Calculated properties

[PBEsol] Nb5Ni (Cmmm, orthorhombic), (001) plane strained biaxially by -2%: V/N = 16.0 Å³ per atom [experiment: unstrained Nb5Ni (Fd-3m): volume = 16.44 Å³/atom (diffraction)]
[OFR2] TiRuPtAl (P4mm, tetragonal): V/N = 14.3 Å³ per atom
[PBEsol] Cs2KRuH6 (Fm-3m): V/N = 17.0 Å³ per atom
[HSE06] Pb3S2Se (C2/c, monoclinic): V/N = 27.5 Å³ per atom
[OFR2] CdLaZnIn2 (I-4m2, tetragonal): V/N = 24.0 Å³ per atom
[LDA] LiBC (lithium borocarbide) (P-6m2, hexagonal): V/N = 7.3 Å³ per atom
[OFR2] Rb2BaCd2O4 (C2/m, monoclinic): V/N = 20.8 Å³ per atom
[PBEsol] Cd4Co (I4/m, tetragonal), (001) plane strained biaxially by +2.25%: V/N = 18.5 Å³ per atom